Computed values

## LaCuO3 in Imma
r2SCAN meta-GGA results
a: 5.420 angstrom
unit-cell parameter b: 7.668 angstrom
c lattice constant: 5.511 angstrom

## HfS3 in P21/m, Cr substituting for S (site 2 of 3), 1 in 24
r2SCAN+rVV10 results
remark: doubtful: the moment doesn't fit the electron count, so bands are partly filled on this k-mesh
total spin moment per cell: 4.667 Bohr magnetons
largest atomic spin magnetic moment: 3.588 Bohr magnetons

## CsLiCdTe2 in I-4m2, (100) surface, 6.9 Å film
N12-SX results
ionization energy: 4.57 eV

## monoclinic Co₂SnGe in P2₁/c, no. 14
DFT (PBEsol) results
atomic volume: 14.3 A^3/atom

## cubic MnRuCoGa in F4̄3m, no. 216
r2SCAN meta-GGA results
average DOS within approximately ±0.2 eV of the Fermi level: 1.005 states/eV per atom
mean Fermi speed: 1.456 10⁵ m/s
spin polarization near the Fermi level: 77.05 %
largest atomic spin magnetic moment: 3.033 Bohr magnetons

## orthorhombic NbRu₄CuAl₄ in Amm2, no. 38
DFT (PBEsol) results
average DOS within approximately ±0.2 eV of the Fermi level: 0.366 states/eV per atom
modulus of rigidity (Hill average): 100.8 GPa
E_Hill: 260.2 GPa
Voigt-Reuss-Hill Poisson ratio ν_VRH: 0.291
longitudinal wave velocity of the polycrystalline aggregate: 6.475 km/s
aggregate shear-wave velocity V_S: 3.515 km/s

## Mg2Sc3GaO8 in Cm, S substituting for O (site 5 of 8), 1 in 16
MS1 results
computed largest energy gap near the Fermi level: 3.396 eV
computed electronic gap between occupied and empty levels: 3.396 eV

## Co5GaBC in Imm2
HSE06 hybrid DFT results
remark: doubtful: it relaxed to a cell whose proportions differ from the given one's by over 8%
atomic volume: 10.1 A^3/atom

## cubic Sc₆Ga₂N in Fm3̄m, no. 225, Zn incorporated on the Ga sublattice (Zn_{Ga}), substituted fraction x = 1/8
r2SCAN meta-GGA results
ΔE_sub: 0.76 eV

## triclinic CuNb₂O₆ in P1̄, no. 2
HSE06 hybrid DFT results
remark: not the ground state
atomic volume: 12.5 A^3/atom
experimental value: CuNb2O6 (Pbcn): volume = 11.26 Å³/atom (diffraction)

## β1-Cu₃Al, Ga incorporated on the Al sublattice (Ga_{Al}), substituted fraction x = 1/8
r2SCAN+SOC results
average DOS within approximately ±0.4 eV of the Fermi level: 0.263 states/eV per atom

## Ba2Pt2In in C2/c, (100) surface, 10.1 Å film
HISS results
average DOS within approximately ±0.2 eV of the Fermi level: 0.458 states/eV per atom